1. Pt₃Ni₄Ge₃Si [P3m1, No. 156], (0001) biaxial strain, ε∥ = +1.6%, ε⊥ = 0: MACE-MPA-0 (machine-learned potential) energy relative to the unstrained cell 7.530 meV/atom, mean in-plane stress, positive in tension 4.946 GPa
2. Fe [Im3̄m, No. 229], initial structure: Fmmm: PBE density of states within about 0.2 eV of the Fermi level 0.917 states/eV per atom, mean Fermi velocity 4.389 10⁵ m/s, spin polarisation near the Fermi level 41.31 %, largest spin moment on one atom 2.078 μB; vs observed: ordered moment = 2.2 μB (for Fe, polarized neutron diffraction)
3. EuGaO₃ [C2/m, No. 12], uniaxial strain ∥ [100]: +0.8%: PBEsol lattice constant a 13.01 Å, lattice constant b 3.652 Å, lattice constant c 5.806 Å, density 6.505 g/cm³, mean distance to the nearest neighbour 1.976 Å, shortest distance from Eu to its first shell of neighbours 2.313 Å
4. Ta3Mg [Pm-3n]: PBEsol energy of formation 0.36 eV/atom
5. Ag2TaNbO6 [R-3]: SevenNet-0 (machine-learned potential) lowest optical phonon at the zone centre (negative if imaginary) -127.2 cm⁻¹
6. CoSi [Pnma, No. 62]: PBEsol density of states at the Fermi level 0.636 states/eV per atom, energy relative to the Pmmn structure -94.99 meV/atom
7. BiSbTe₃, atomically thin sheet: HSE06 theoretical smallest direct gap 1.426 eV
8. In5AlSbPAs4 [Pm]: PBEsol theoretical band gap 0.00 eV
9. eta2-AlCu [C2/m, No. 12], (001) biaxial strain, ε∥ = +2.4%, ε⊥ = 0: LDA mean distance to the nearest neighbour 2.464 Å, shortest distance from Al to its first shell of neighbours 2.392 Å, longest distance from Al to its first shell of neighbours 3.023 Å
10. InGaZnO₄ [R3m, No. 160], uniaxial strain ∥ [112̄0]: -2%: PET-MAD-S 1.6 (machine-learned potential) volume 11.6 Å³/atom
11. Tm₂Co₃Sn [P6₃/mmc, No. 194]: PBE (remark: 4f levels left out) theoretical gap between filled and empty bands at the mesh's k-points, which can be wider than the band gap (0 if under 0.1 eV) 0.00 eV
12. Ni₆GaAl [P4/mmm, No. 123], at a pressure of 3 GPa: WC theoretical band gap 0.00 eV
13. Li2YBiS4 [C2/m]: PBEsol energy of formation -1.34 eV/atom
14. tetradymite-type Sb₂SeTe₂, uniaxial strain ∥ [112̄0]: +2.25%: SevenNet-0+D3(BJ) (machine-learned potential) lowest optical phonon at the zone centre (negative if imaginary) 42.74 cm⁻¹
15. LiVF₄ [I4₁/a, No. 88], ISPIN = 1: PBEsol lattice constant a 4.824 Å, lattice constant c 9.813 Å, density 3.893 g/cm³, mean distance to the nearest neighbour 1.904 Å
16. SiSn [Imm2]: PBEsol elastic Debye temperature 305.6 K
17. fluorite-type PtSn₂: PW91 density of states within about 0.2 eV of the Fermi level 0.357 states/eV per atom, mean Fermi velocity 9.086 10⁵ m/s
18. Zn4S3Te [Cm]: PBE shear modulus (Hill average) 28.09 GPa, Young's modulus (Hill average) 72.77 GPa
19. BiInN₂ [P4/mmm, No. 123]: PBE lowest optical phonon at the zone centre (negative if imaginary) -87.65 cm⁻¹
20. violarite (FeNi₂S₄), (111) biaxial strain, ε∥ = +1.5%, ε⊥ = 0: PBEsol density of states within about 0.4 eV of the Fermi level 0.578 states/eV per atom, energy relative to the unstrained cell 5.946 meV/atom, mean in-plane stress, positive in tension 4.503 GPa
21. hcp Al [P63/mmc]: PBEsol lowest optical phonon at the zone centre (negative if imaginary) 146.5 cm⁻¹
22. Ge₂Sc₂O₅ [P3̄m1, No. 164]: r²SCAN+rVV10 mean electron mass 0.61 m_e
23. KAlMo₂O₈ [P3̄m1, No. 164]: HSE06@PBE theoretical band gap 5.75 eV
24. LaMn2Ag3 [P6/mmm]: MACE-MPA-0 (machine-learned potential) volume 20.8 Å³/atom
25. Fe₂PtPd [Cmmm, No. 65]: PBEsol density of states within about 0.2 eV of the Fermi level 0.646 states/eV per atom, mean Fermi velocity 4.359 10⁵ m/s, spin polarisation near the Fermi level -44.57 %, largest spin moment on one atom 2.859 μB, Drude plasma energy (mean over directions) 6.100 eV, resistivity times mean free path, ρλ (mean over directions) 8.192 10⁻¹⁶ Ω m²
26. TiSiC₂ [P6₃mc, No. 186], -0.8% equibiaxial strain in (112̄0): PBE (remark: doubtful) hole mass (harmonic mean over directions) 1.561 m_e
27. FeAlNP [P3m1, No. 156], at the lattice parameters of FeAlNAs: HSE06 largest spin moment on one atom 3.972 μB
28. CoCuAl [P3m1, No. 156]: EAM (force field) (remark: doubtful: it relaxed to a cell whose proportions differ from the given one's by over 8%; without LO-TO splitting) top optical phonon 262 cm-1
29. AlCl₃ [C2/m, No. 12], -2.4% equibiaxial strain in (001): PBE+D3(BJ) volume 21.5 Å³/atom; vs observed: unstrained AlCl3 (C2/m): volume = 22.09 Å³/atom (diffraction)
30. Ta₂NbWS₈ [P1̄, No. 2]: PET-MAD-S 1.6 (machine-learned potential) lowest optical phonon at the zone centre (negative if imaginary) -123.7 cm⁻¹
31. WMoO2S2 [P-6m2]: PBE density of states within about 0.2 eV of the Fermi level 0.115 states/eV per atom
32. SnCdO₂ [P4mm, No. 99], at the lattice parameters of SnZnO₂: PBE+D3(BJ) mean electron mass 0.34 m_e